PBE run on Mo2S3Te, sheet, +3% biaxial strain in its plane finished: ionization potential = 5.30 eV
r²SCAN+D3(BJ)-ATM run on trigonal ordered In0.25Al0.75N in P3m1, No. 156 finished: static relative permittivity = 9.1
PET-OMAD-S (machine-learned potential) run on HfW in Pm-3m, +0.8% biaxial strain in the (110) plane finished: atomic volume = 18.0 Å3/atom
PBE run on paraelectric LN, (11-20) in-plane biaxial strain of +1.5% finished: atomic volume = 11.1 Å3/atom [expt.: unstrained LiNbO3 (R-3c): volume = 10.29 Å³/atom (diffraction)]
PET-OMat-S (machine-learned potential) run on tetragonal Ti-W-Al compound TiWAl2 in I4/mmm, No. 139 finished: formation enthalpy = -0.22 eV/atom
EAM (force field) run on hexagonal Co-Pd compound Co3Pd in P-6m2, No. 187 finished: G_VRH = 56.90 GPa, modulus of elasticity (Hill average) = 154.2 GPa, elastic modulus C11 = 258.7 GPa, elastic modulus C12 = 157.5 GPa, elastic modulus C13 = 121.4 GPa, elastic modulus C33 = 282.1 GPa
PBE run on tetragonal barium tin oxide BaSnO2 in P4mm, No. 99, (001) in-plane biaxial strain of -2.25% (remark: doubtful) finished: cell parameter along the c axis = 4.514 angstrom
PBE run on TaNbC2 in P3m1 finished: atomic volume = 11.2 Å3/atom
vdW-DF-C09 run on monoclinic titanium vanadium oxide TiV3O8 in P2/m, No. 10 finished: magnetic moment = 0.25 μB per atom
PBE+D3 run on orthorhombic barium lead antimonide BaPb2Sb2 in Cmc2_1, No. 36 (remark: doubtful: it relaxed to a cell whose proportions differ from the given one's by over 8%) finished: formation enthalpy = -0.42 eV/atom
PET-OMAD-S (machine-learned potential) run on rhombohedral Pd-Au compound PdAu in R-3m, No. 166, (0001) in-plane biaxial strain of -0.5% finished: strain energy = 0.614 meV/atom, ⟨σ_∥⟩ (tension positive) = -1.269 GPa
PBE run on cubic cesium chloride (CsCl) in Pm-3m, No. 221, -4.5% biaxial (110) strain at constant perpendicular cell length (remark: without LO-TO splitting) finished: top zone-centre optical mode = 115 cm^-1 [expt.: CsCl (Pm-3m): highest zone-centre phonon = 101 cm⁻¹ (film, far-infrared transmission)]
LDA run on tetragonal ordered CdS0.4Se0.2Te0.4 in I-4m2, No. 119 finished: directionally averaged hole effective mass (harmonic mean) = 0.165 m₀
HSE06@PBE run on trigonal Al7BN8 in P3m1, No. 156 finished: calculated minimum direct energy gap = 5.228 eV
LDA run on tetragonal lanthanum ruthenium aluminum oxide La2RuAlO6 in P4/mmm, No. 123, pressure: 8 GPa finished: atomic volume = 10.8 Å3/atom
LDA run on cubic CCa3Se in Pm-3m, No. 221 (remark: doubtful) finished: polycrystalline P-wave velocity = 5.963 km/s, S-wave velocity of the polycrystalline material = 3.733 km/s, Θ_D (elastic) = 434.1 K